{"compound": "AlB2-type MnB2", "space_group": "P6/mmm", "system": "neutral B interstitial, 24-atom cell, B-rich", "method": "DFT (PBE)", "E_form [eV]": 4.08}
{"compound": "orthorhombic Ta2NbSi6", "space_group": "#21", "method": "DFT (LDA)", "remark": "doubtful: it includes the strain energy of another functional's geometry", "ΔEf [eV per atom]": -0.59}
{"compound": "C14 Laves phase TiFe2", "space_group": "P63/mmc", "method": "DFT (PBE)", "electronic density of states near the Fermi level (within about 0.4 eV) [states/eV per atom]": 1.114, "spin polarisation of the electronic states near the Fermi level [%]": -7.84, "maximum site-projected spin moment [Bohr magnetons]": 1.558, "experiment": "ordered moment = 1.4 μB (for Fe, the largest, on the 6h site, at 4 K)"}
{"compound": "CaMgC4", "space_group": "Cm", "method": "HSE06@PBE", "computed band gap [eV]": 3.39}
{"compound": "beta-Sn3N4", "space_group": "P63/m", "system": "(0001) surface, 3.5 Å film", "method": "HSEsol", "ionization potential [eV]": 6.90, "experiment": "Sn3N4 (Fd-3m): ionisation energy = 5.9 eV (film)"}
{"compound": "PdNi2", "space_group": "P-3m1", "method": "DFT (PBE)", "remark": "without LO-TO splitting", "ω_max(Γ) [cm-1]": 257}
{"compound": "monoclinic PtCu2Al2", "space_group": "#12", "method": "DFT (r2SCAN)", "ΔEf [eV per atom]": -0.53}
{"compound": "Ti2WSi3Ge3", "space_group": "C2", "method": "LAK", "remark": "doubtful: it includes the strain energy of another functional's geometry", "enthalpy of mixing ΔH_mix from the C222 end members Ti2WGe6 and Ti2WSi6 [meV per atom]": 29.30}
{"compound": "cubic BaSrTiSnO6", "space_group": "#216", "method": "DFT (PBEsol)", "remark": "doubtful", "electron band mass [m₀]": 2.95}
{"compound": "vacancy-ordered double perovskite Cs2PtBr6 (110) surface", "space_group": "#225", "system": "3.8 Å slab", "method": "SevenNet-0 (machine-learned potential)", "surface energy γ [J/m^2]": 0.09}
{"compound": "MoSe2", "system": "Nb incorporated on the Mo sublattice in a sheet, x_Nb = 14.3%", "method": "WC", "computed HOMO-LUMO energy gap ΔEHL [eV]": 0.000}
{"compound": "tetragonal Pb2ZrTaO6", "space_group": "#123", "system": "N incorporated on the O sublattice (next to 2 Ta), x_N = 4.17%", "method": "DFT (PBEsol)", "electronic density of states near the Fermi level (within about 0.4 eV) [states/eV per atom]": 0.335}
{"compound": "trigonal PtCuSn2 (10-10) surface", "space_group": "#164", "system": "7.1 Å slab", "method": "DFT (LDA)", "mean nearest-neighbour distance [Å]": 2.592, "height difference between the highest and lowest nuclei in the film [Å]": 5.550, "shortest interatomic contact [Å]": 2.578}
{"compound": "hexagonal HfMoP (10-10) surface", "space_group": "#189", "system": "12.0 Å slab", "method": "DFT (PBE)", "remark": "doubtful: the k-mesh, or the interpolation on it, may be too coarse", "electronic density of states near the Fermi level (within about 0.2 eV) [states/eV per atom]": 0.563}
{"compound": "rhombohedral Nb2CN (11-20) surface", "space_group": "#166", "system": "4.7 Å slab", "method": "SevenNet-0 (machine-learned potential)", "surface energy γ [J/m^2]": 2.11}
{"compound": "MgZnGe2O6", "space_group": "R3", "method": "HSE06@PBE", "computed band gap [eV]": 4.52}
{"compound": "hexagonal Ge3Si (10-10) surface", "space_group": "#186", "system": "film thickness: 3.5 Å, termination: H", "method": "DFT (LDA)", "ionization potential [eV]": 5.04}
{"compound": "β-Ga2O3", "space_group": "#12", "method": "revPBE", "remark": "doubtful: it includes the strain energy of another functional's geometry", "ΔEf [eV per atom]": -1.60, "experiment": "formation enthalpy = -1083.5 kJ/mol (298 K)"}
{"compound": "monoclinic Hf3TiS8", "space_group": "#10", "method": "r2SCAN+D3(BJ)", "directionally averaged hole effective mass (harmonic mean) [m₀]": 0.727}
{"compound": "monoclinic Ti3IrSi4", "space_group": "#6", "method": "DFT (PBE)", "electronic density of states near the Fermi level (within about 0.4 eV) [states/eV per atom]": 0.566}
{"compound": "cubic YNiSb", "space_group": "#216", "method": "r2SCAN+rVV10", "vL (polycrystal) [km s⁻¹]": 5.103, "polycrystalline transverse sound velocity [km s⁻¹]": 2.980, "Debye temperature from elastic constants [K]": 357.3}
{"compound": "matlockite-type SrFCl", "space_group": "P4/nmm", "system": "Se substituting for Cl, 1 in 8", "method": "DFT (r2SCAN)", "lattice parameter a [Å]": 4.140, "lattice constant c [Å]": 7.066, "average nearest-neighbor distance at the 13-coordinate dopant site [Å]": 3.310, "ΔV/V (per-atom volumes) [%]": 1.825}
{"compound": "tetragonal Na3VO4", "space_group": "#121", "system": "Hf incorporated on the vanadium sublattice, +2.4% (001) epitaxial strain, dopant fraction 1/4", "method": "DFT (PBEsol)", "total magnetization of the cell [Bohr magnetons]": 1, "maximum site-projected spin moment [Bohr magnetons]": 0.169}
{"compound": "In5GaTe3Se3", "space_group": "Cm", "system": "sheet, 1 layer", "method": "DFT (r2SCAN)", "electron affinity [eV]": 3.94}
{"compound": "monoclinic WMo3S6Se2", "space_group": "#8", "method": "GFN1-xTB (tight binding)", "remark": "doubtful: it relaxed to a cell whose proportions differ from the given one's by over 8%", "computed maximum bandgap in the neighbourhood of the Fermi energy [eV]": 1.083, "computed HOMO-LUMO energy gap ΔEHL [eV]": 1.083}
{"compound": "monoclinic W3NbSe2Te6", "space_group": "#6", "system": "nanosheet, 1-layer slab", "method": "PBE+D3(BJ)", "cleavage energy [J/m^2]": 0.61}
{"compound": "YLuScAlO6", "space_group": "R3", "method": "DFT (PBEsol)", "C33 [GPa]": 206.6, "C44 [GPa]": 82.12, "maximum zone-centre phonon frequency ω_max of the modelled cell [cm-1]": 657.0, "enthalpy of mixing ΔH_mix from the R3 end members YLuSc2O6 and YLuAl2O6 [meV per atom]": -9.183, "Poisson's ratio νH in the Hill approximation": 0.299, "vL (polycrystal) [km s⁻¹]": 6.734}
{"compound": "triclinic ScInGeSiO7", "space_group": "#1", "method": "DFT (PBEsol)", "electron band mass [m₀]": 0.43}
{"compound": "PdNiGeSi", "space_group": "Pmn21", "system": "(100) surface, 3.4 Å film", "method": "DFT (PBEsol)", "electronic density of states near the Fermi level (within about 0.2 eV) [states/eV per atom]": 0.483}
{"compound": "PdPtGeSi", "space_group": "Cm", "method": "MACE-MPA-0 (machine-learned potential)", "K0 [GPa]": 146}
{"compound": "ZrTe2", "space_group": "P-3m1", "system": "under +1% of biaxial strain in the (0001) plane", "method": "PBE+D3(BJ)", "electronic density of states near the Fermi level (within about 0.4 eV) [states/eV per atom]": 0.342}
{"compound": "orthorhombic PtCu5", "space_group": "#65", "method": "MEAM (force field)", "average volume per atom [A^3/atom]": 12.4}